First-principles data

Task: estimate the r2SCAN+rVV10 result for CdCl2-type nickelous chloride.
Answer: largest atomic moment 1.59 μB, magnetisation 0.00 T and lead of parallel spins over the best other order -2 meV per magnetic atom
In the lab, it shows an ordered moment of 2.11 μB (CdCl2 type, for Ni).

Q: What does r2SCAN+rVV10 give for Dy3MgC (Pm-3m) (remark: 4f moments left out)?
A: The largest atomic moment is 0.23 μB, the magnetisation is 0.11 T, the size of the spin polarisation at Fermi level is 38 % and the lead of parallel spins over the best other order is 72 meV per magnetic atom.

Task: estimate the r2SCAN+rVV10 result for Tl2MnCr2O6 (Pnma).
Answer: bulk modulus 109 GPa

Task: estimate the r2SCAN+rVV10 result for Cu2SnBr6 (C2).
Answer: net magnetic moment 0.00 μB/atom

Q: What does DFT (r2SCAN) give for KNbS2 (P6_3/mmc)?
A: The volume is 20.1 Å³/atom.
When it is measured, the volume is 19.65 Å³/atom (diffraction).

Task: estimate the hybrid DFT (HSE06) result for RbCdAs (P-6m2).
Answer: calculated band gap 0.38 eV

Task: estimate the DFT-PBE result for caesium hexachloroniobate(V) (CsNbCl6) (Fm-3m).
Answer: volume 51.8 Å³/atom

Q: What does hybrid DFT (HSE06) give for RbTlTe2 (I-4)?
A: The calculated band gap is 0.73 eV.

Task: estimate the DFT (r2SCAN) result for Li2CoFeO4 (I-4m2).
Answer: density 4.57 g/cm³ and cohesive energy 4.72 eV/atom

Task: estimate the DFT (r2SCAN) result for RbKNb2O6 (P4mm).
Answer: formation energy -2.73 eV/atom

Task: estimate the DFT (r2SCAN) result for Ta2WOsGe2 (C2).
Answer: volume 15.8 Å³/atom

Q: What does DFT (r2SCAN) give for Sr2Mn2PdSb4 (P4mm)?
A: The lead of the best altermagnetic order over the best other is 2.5 meV per magnetic atom, the mean altermagnetic splitting is 0.027 eV, the largest altermagnetic splitting is 0.15 eV and the spin polarisation of a current along its best direction is 0.0 %.